First-principles data

[LDA] SnZnS2 (space group R3m), 2D sheet, 2 ML: effective mass of electrons = 0.52 mₑ
[GGA-PBE] TiNb2Al9 (100) surface (space group C2/m), thickness t = 20.4 Å (remark: doubtful: it includes the strain energy of another functional's geometry): surface energy σ = 1.68 J/m²
[GGA-PBEsol] B2 MgTl, neutral Tl self-interstitial (Tl_i), 32-atom simulation cell: average DOS within approximately ±0.4 eV of the Fermi level = 0.386 states/eV per atom
[GGA-PBEsol] cobalt(II) selenide (10-10) surface (space group P6_3/mmc), thickness t = 6.2 Å: E_vac − E_F = 5.00 eV
[GGA-PBEsol] ScInF6 (10-10) surface (space group R-3), thickness t = 4.9 Å (remark: doubtful: the cells may differ in a second way, such as a distortion that only some of them made, so their differences needn't come from the stated change): E_vac − E_CBM = 5.08 eV
[GGA-PBE] wurtzite cadmium selenide (11-20) surface (space group P6_3mc), thickness t = 8.6 Å: ionization energy = 5.82 eV [experiment: CdSe (P63mc): ionisation energy 6.62 eV (photoemission)]
[GGA-PBEsol] Zr5Al2C3 (space group C2/m), neutral B interstitial defect (B_i), 30-atom simulation cell: maximum atomic displacement in the host lattice = 0.224 Å
[GGA-PBEsol] ScGaN2 (010) surface (space group Pmc2_1), thickness t = 17.8 Å: ionization energy = 3.89 eV